1. HfCu2 in P6/mmm, +2.25% biaxial strain in the (0001) plane: DFT-LDA (remark: without LO-TO splitting) maximum zone-center phonon frequency (no LO-TO splitting) 227 cm^-1
2. FeCo2Ga in Fm-3m: DFT-LDA (remark: without LO-TO splitting) maximum zone-center phonon frequency (no LO-TO splitting) 273 cm^-1
3. Ni$_2$HfGe$_2$ in No. 139: DFT (PBEsol) (remark: without LO-TO splitting) maximum zone-center phonon frequency (no LO-TO splitting) 313 cm^-1
4. CdCuVO$_4$ in No. 8: DFT (PBEsol) (remark: doubtful; without LO-TO splitting) maximum zone-center phonon frequency (no LO-TO splitting) 703 cm^-1
5. Mg8SeSTe6 in #6, +2% [010] uniaxial strain, lateral dimensions fixed: HSE06 hybrid DFT (remark: without LO-TO splitting) maximum zone-center phonon frequency (no LO-TO splitting) 303 cm^-1
6. Zr$_3$Hf$_2$AlC$_2$ in No. 156: DFT (PBEsol) (remark: without LO-TO splitting) maximum zone-center phonon frequency (no LO-TO splitting) 587 cm^-1
7. ZrAuAg$_2$ in No. 119: DFT (PBEsol) (remark: without LO-TO splitting) maximum zone-center phonon frequency (no LO-TO splitting) 180 cm^-1
8. rhombohedral elemental antimony, [1$\bar{1}$00]–[0001] shear strain: +2.25%: r2SCAN meta-GGA (remark: without LO-TO splitting) maximum zone-center phonon frequency (no LO-TO splitting) 158 cm^-1; vs experiment: unstrained Sb (R-3m): highest zone-centre phonon 155.8 cm⁻¹ (single crystal, 7 K, femtosecond pump-probe reflectivity)
9. Sr$_2$GaSn in No. 38: SevenNet-l3i5 (machine-learned potential) (remark: without LO-TO splitting) maximum zone-center phonon frequency (no LO-TO splitting) 126 cm^-1
10. HgIn$_4$Sb$_4$Se in No. 160, keeping the HgIn$_4$As$_4$Se lattice: PET-OMat-S (machine-learned potential) (remark: without LO-TO splitting) maximum zone-center phonon frequency (no LO-TO splitting) 239 cm^-1
11. ZrNbMo4 in P-3m1: r2SCAN meta-GGA (remark: without LO-TO splitting) maximum zone-center phonon frequency (no LO-TO splitting) 265 cm^-1
12. Mg$_2$Sn$_3$S$_5$ in No. 166: DFT (PBEsol) (remark: without LO-TO splitting) maximum zone-center phonon frequency (no LO-TO splitting) 322 cm^-1
13. TiCoAl in No. 107: DFT-LDA (remark: without LO-TO splitting) maximum zone-center phonon frequency (no LO-TO splitting) 363 cm^-1
14. Mg$_2$Si$_2$PSb$_3$ in No. 5: PBEsol0+SOC (remark: without LO-TO splitting) maximum zone-center phonon frequency (no LO-TO splitting) 459 cm^-1
15. HgZn$_2$Te$_3$ in No. 44: r2SCAN meta-GGA (remark: without LO-TO splitting) maximum zone-center phonon frequency (no LO-TO splitting) 179 cm^-1
16. CaZn$_4$Se$_4$Te in No. 44, [100]–[010] shear strain: +3%: r2SCAN meta-GGA (remark: without LO-TO splitting) maximum zone-center phonon frequency (no LO-TO splitting) 278 cm^-1
17. Er$_2$Ni$_2$Sn in No. 71: SevenNet-l3i5 (machine-learned potential) (remark: not the ground state; without LO-TO splitting) maximum zone-center phonon frequency (no LO-TO splitting) 204 cm^-1
18. LiCuZn2 in P63/mmc: PET-MAD-S 1.6 (machine-learned potential) (remark: without LO-TO splitting) maximum zone-center phonon frequency (no LO-TO splitting) 407 cm^-1
19. HgZnSSe in No. 156, ε$_{biax}$ = +2% in the (0001) plane: r2SCAN meta-GGA (remark: without LO-TO splitting) maximum zone-center phonon frequency (no LO-TO splitting) 267 cm^-1
20. Ca$_2$SrO$_3$ in No. 164: rigid-ion Morse (force field) (remark: without LO-TO splitting) maximum zone-center phonon frequency (no LO-TO splitting) 542 cm^-1
21. silicon(IV) selenide in No. 72, at 4 GPa: HSE06+D3 (remark: without LO-TO splitting) maximum zone-center phonon frequency (no LO-TO splitting) 531 cm^-1; vs experiment: SiSe2 (bulk chain structure of edge-sharing tetrahedra, Ibam) at ambient pressure: highest zone-centre phonon 515 cm⁻¹ (Raman)
22. La2RhCuC in P4/mmm: HSE06 hybrid DFT (remark: without LO-TO splitting) maximum zone-center phonon frequency (no LO-TO splitting) 701 cm^-1
23. Rb$_3$NbSeTe$_3$ in No. 160, ε$_{biax}$ = +2.4% in the (0001) plane: r2SCAN meta-GGA (remark: without LO-TO splitting) maximum zone-center phonon frequency (no LO-TO splitting) 318 cm^-1
24. LaInO3 in P63/mmc: HSE06 hybrid DFT (remark: without LO-TO splitting) maximum zone-center phonon frequency (no LO-TO splitting) 641 cm^-1
25. Hf$_2$IrCo$_3$ in No. 166: r2SCAN meta-GGA (remark: doubtful: the cells may be in different spin or electronic states, so their differences needn't come from the stated change; without LO-TO splitting) maximum zone-center phonon frequency (no LO-TO splitting) 331 cm^-1
26. SnGeSi$_6$ in No. 25, [010]–[001] shear strain: +1.5%: SevenNet-0 (machine-learned potential) (remark: without LO-TO splitting) maximum zone-center phonon frequency (no LO-TO splitting) 420 cm^-1
27. CdSnGeO$_5$ in No. 15: r2SCAN meta-GGA (remark: without LO-TO splitting) maximum zone-center phonon frequency (no LO-TO splitting) 837 cm^-1
28. NaInTe$_2$ in No. 115: PBEsol+D3(BJ) (remark: without LO-TO splitting) maximum zone-center phonon frequency (no LO-TO splitting) 207 cm^-1
29. Hg2STe in R3m: MACE-MPA-0 (machine-learned potential) (remark: without LO-TO splitting) maximum zone-center phonon frequency (no LO-TO splitting) 240 cm^-1
30. Ta$_2$NiIrPt$_2$Zn$_2$ in No. 21, ε$_{biax}$ = +1.6% in the (001) plane: CHGNet 0.3.0 (machine-learned potential) (remark: without LO-TO splitting) maximum zone-center phonon frequency (no LO-TO splitting) 154 cm^-1
31. In$_7$As$_2$Sb$_5$ in No. 160: DFT (PBEsol) (remark: without LO-TO splitting) maximum zone-center phonon frequency (no LO-TO splitting) 204 cm^-1
32. orthorhombic tin(II) sulfide in No. 62: DFT (PBEsol) (remark: doubtful: it relaxed to a cell whose proportions differ from the given one's by over 8%; without LO-TO splitting) maximum zone-center phonon frequency (no LO-TO splitting) 275 cm^-1